Calculated properties

Within DFT-PBEsol, LiCu3 (I4/mmm) is found to have a density of 7.19 g/cm³, an energy above the convex hull of competing phases of 10 meV/atom and a DOS(EF) of 0.30 per eV per atom. Within DFT-r2SCAN, TaW₇ (P4/mmm) (partner: MgO(001)) is found to have a r2SCAN-calculated adhesion work W_adh at the interface with MgO(001) of 0.65 J/m2. Zn2Ge3O8 (P4332) was studied in DFT-HSE06, where its calculated E_gap equals 4.60 eV. Mn₄FeAl₅ (P4/m) was studied in DFT-r2SCAN, where its max. atomic moment equals 3.15 Bohr magnetons, its volume magnetization μ0M equals 0.00 T, its magnitude of the spin polarization at the Fermi level equals 0.00 % and its energy change from FM to the most stable non-FM ordering equals -50 meV per magnetic atom. AgCu₃Al₄Te₈ (P1) was studied in r2SCAN+rVV10, where its net magnetization equals 0.00 μ_B/atom. Within DFT-r2SCAN, the (0001) surface plane of MgAg₃In₃ (R-3m) (slab: large) is found to have a r2SCAN Ead(OH) of -0.10 eV, a r2SCAN Ead(OOH) of 3.38 eV and an OH adsorption energy minus OOH adsorption energy with the r2SCAN meta-GGA functional of -3.478 eV. Cu3TaTe2Se2 (Cmm2) was studied in HSEsol, where its atomic volume equals 24.2 A^3/atom. Within a Pourbaix diagram (r2SCAN+rVV10, with tabulated energies of ions and oxides), CrTiN2 (R-3m) (pH: 7) is found to have a Pourbaix decomposition energy at pH 7 and 0 V of 0.90 eV/atom, a fraction of non-O, non-H atoms dissolved or released as gas at pH 7 and 0 V of 50 % and a Pilling–Bedworth ratio for the O-containing solids formed at pH 7 and 0 V of 1.5. Within r2SCAN+rVV10, CuGeAsTe (R3m) is found to have a density of 5.80 g/cm³, an energy above the convex hull of competing phases of 49 meV/atom, an E_coh of 3.47 eV/atom and a DOS(EF) of 0.25 per eV per atom. SrYCuTe₃ (Cmcm) was studied in r2SCAN+rVV10, where its net magnetization equals 0.00 μ_B/atom. Within an optimally tuned hybrid (PBE-based, with a spin-orbit correction), RbScO₂ (P6₃/mmc) is found to have a calculated smallest vertical gap minus fundamental gap at the optimally tuned hybrid level of 0.50 eV. The (100) surface plane of NbSe₅ (C2/m) was studied in rev-vdW-DF2, where its surface formation energy equals 0.28 J/m2. A Bᵢ center in InGaO₂ (R-3m) was studied in DFT-r2SCAN (remark: may include the filling of a band), where its binding energy of a single interstitial B atom equals -1.16 eV. Within r2SCANh, Ga₃₆AsN₃₅ (P3m1) is found to have a formation energy from the elements of -0.63 eV/atom. Within r2SCAN+rVV10, the (100) surface plane of ZrCoBi (F-43m) (treated as non-magnetic) is found to have a surface formation energy of 1.97 J/m2. Within DFT-r2SCAN, Ta4AlGe (I422) is found to have a net magnetization of 0.00 μ_B/atom. Within r2SCAN, against HSE06's band edges, a Mgᵢ center in Zn₃TeS₂ (Cc) is found to have a defect donor level below the conduction band edge of 0.85 eV and a deepest defect level measured from the nearest band edge of 0.87 eV. Within r2SCAN+rVV10, silver antimony telluride (R-3m) is found to have an incompressibility of 57 GPa. As measured, AgSbTe2 (Fm-3m) has a bulk modulus of 45 GPa. The (210) surface plane of BaPdBi (Pnma) was studied in DFT-PBEsol, where its work function φ equals 3.32 eV. Within the study of a defect (r2SCAN, against HSE06's band edges), interstitial F in Al2CO (R-3m) is found to have a defect formation energy E_f (EF at midgap, most favorable chemical potentials) of 2.65 eV and a midgap interstitial formation energy E_form relative to the elemental phase of -2.39 eV. Within DFT-r2SCAN, Pt₃Ge₄ (R-3m) is found to have a net magnetization of 0.00 μ_B/atom. Within DFT-r2SCAN, BaSrSiS₄ (P2₁/m) is found to have a density of 3.47 g/cm³, an energy above the convex hull of competing phases of -14 meV/atom and an E_coh of 4.77 eV/atom. Within DFT-HSE06, Al₁₇O₂₁N₃ (P1) is found to have a calculated E_gap of 5.91 eV. Within r2SCAN+rVV10, La₃CuSiS₇ (P6₃) is found to have an incompressibility of 69 GPa.